We ran GFN1-xTB (tight binding) on triclinic InAlGa10P10As2 (P1) and found that its atomic volume is 23.7 Å^3/atom.

When tetragonal Zr5Te4 (I4/m) is calculated with DFT-r2SCAN, the atomic volume is 25.4 Å^3/atom. In experiments on it, the volume is 24.74 Å³/atom (293 K, diffraction).

We ran PET-OMAD-S (machine-learned potential) on orthorhombic ZnCd4S3Se2 (Imm2) and found that its atomic volume is 24.7 Å^3/atom.

We ran DFT-r2SCAN on scheelite-type SrMoO4 (I41/a) and found that its atomic volume is 14.6 Å^3/atom. As measured, it has a volume of 14.71 Å³/atom (diffraction).

When 4H-gold is calculated with EAM (force field), the atomic volume is 17.0 Å^3/atom. In the lab, Au (Fm-3m) shows a volume of 16.96 Å³/atom (diffraction).

We ran rigid-ion Morse (force field) on monoclinic GeSi2O6 (C2) and found that its atomic volume is 13.7 Å^3/atom.

When tetragonal TaVO4 (I4_1md) is calculated with PET-OMat-S (machine-learned potential), the atomic volume is 11.5 Å^3/atom.

When monoclinic Co3LiNa2O6 (C2/m) is calculated with DFT-PBE, the atomic volume is 9.2 Å^3/atom.

We ran MACE-MPA-0 (machine-learned potential) on rhombohedral sodium tantalate (R3c) and found that its atomic volume is 12.3 Å^3/atom. In the lab, NaTaO3 (Pnma) shows a volume of 12.54 Å³/atom (diffraction).

We ran PET-OMat-S (machine-learned potential) on rhombohedral MoWN2 (R3) and found that its atomic volume is 10.1 Å^3/atom.

When monoclinic Ti2SiTe6 (C2/m) is calculated with PET-OMat-S (machine-learned potential), the atomic volume is 28.8 Å^3/atom.

When Na2Cd3SeS3 (R3m) is calculated with PET-OMAD-S (machine-learned potential), the atomic volume is 25.3 Å^3/atom.